Calculated properties

At the SevenNet-0 (machine-learned potential) level, Ag₂Ge₄Sb₅As (Cm) shows a softest optical mode frequency at q = 0 (negative if unstable) of 24.64 1/cm.

At the PBEsol level, Pb₅SSeTe₃ (R3m) shows a calculated bandgap of 0.4 eV.

At the PBEsol level, Mg₄SSe₃ (Pm-3m) (under 6 GPa pressure) shows a cell volume per atom of 18 Å³ per atom.

According to PBEsol, Ga₅N₃Sb₂ (R3m) has a ΔE_f of -0.2 eV per atom.

At the SCAN level, Hf3ZrPd2 (P4mm) shows a D(E) averaged from about 0.4 eV below to about 0.4 eV above E_F of 0.639 states/eV per atom.

At the PBEsol level, BaSrGa₂Al₂ (P4mm) shows a bulk modulus K of 35 GPa.

According to vdW-DF-cx, Hf2Mn3Fe (R-3m) (+1% uniaxial strain along [0001]) has a D(E) averaged from about 0.2 eV below to about 0.2 eV above E_F of 0.992 states/eV per atom, a spin polarization around the Fermi energy of -0.94 % and a largest local spin magnetic moment μ_spin of 1.406 μ_B.

At the PBEsol level, BaS₃ (barium trisulfide) (Aea2) (-2.4% uniaxial strain parallel to [010]) (remark: doubtful) shows a low-frequency dielectric constant of 10.

According to r2SCAN, GeB₂Se₄ (I422) has a ΔE_f of -0.1 eV per atom.

According to LDA, GeSb₂Se₄ (R-3m) (-2.25% uniaxial deformation along [0001], cell otherwise fixed) has a softest optical mode frequency at q = 0 (negative if unstable) of 48.00 1/cm.

According to r2SCAN, ZnSiAs₂ (zinc silicon arsenide) (R3m) (under 1.5 GPa pressure) has a cell length a of 3.930 Å, a c of 19.14 Å, a crystal density of 4.733 g cm⁻³, a nearest-neighbor distance averaged over all atoms of 2.342 Å, a minimum first-shell distance around Zn of 2.355 Å and a longest Zn bond length in the first coordination shell of 2.505 Å. When ZnSiAs2 (chalcopyrite, I-42d) at ambient pressure is measured, the density is 4.7 g/cm³.

At the HSE06 level, rhombohedral lanthanum cobaltite shows a cell volume per atom of 11 Å³ per atom. When LaCoO3 (Pm-3m) is measured, the volume is 11.15 Å³/atom (diffraction).

According to r2SCAN, Rb₂NaP (P6₃/mmc) (remark: doubtful) has a directionally averaged hole effective mass (harmonic mean) of 1.163 m0.

According to r2SCAN, ScPdNi₄ (F-43m) (+1.5% uniaxial strain parallel to [110]) has a crystal density of 8.452 g cm⁻³, a nearest-neighbor distance averaged over all atoms of 2.495 Å, a minimum first-shell distance around Pd of 2.766 Å, a longest Pd bond length in the first coordination shell of 2.930 Å and an average Poisson strain of -0.430 %.

According to HSE06, Ge₆S₂Te₃Se (Cm) (remark: doubtful: it relaxed to a cell whose proportions differ from the given one's by over 8%) has a calculated bandgap of 0.7 eV.

At the r2SCAN+SOC level, HfMoCN (P-6) shows a ΔE_f of -0.6 eV per atom.

At the HSE06 level, MoB₂ (molybdenum diboride) (Pmmn) shows a softest optical mode frequency at q = 0 (negative if unstable) of 239.9 1/cm.

At the SCAN level, ScNiZn₄ (P-6m2) shows a calculated bandgap of 0.0 eV.

At the HSE06 level, AlSiP (R3m) (+2.25% biaxial strain in the (11-20) plane) shows a calculated direct band gap of 2.458 eV.

At the HSE06 level, Cs₂Al₂P₂S (C2/m) shows a calculated direct band gap of 2.828 eV.

At the HSE06 level, BaPdZn₂Si (I4mm) shows a softest optical mode frequency at q = 0 (negative if unstable) of 83.37 1/cm.

According to AM05, Rb₂MgC₂O₆ (R-3m) (remark: doubtful: it includes the strain energy of another functional's geometry) has a ΔE_f of -1.9 eV per atom.

According to PBEsol, ZnHg₃Te₄ (Amm2) has a softest optical mode frequency at q = 0 (negative if unstable) of 16.29 1/cm.

According to PBEsol, La3In2 (Immm) has a calculated bandgap of 0.0 eV.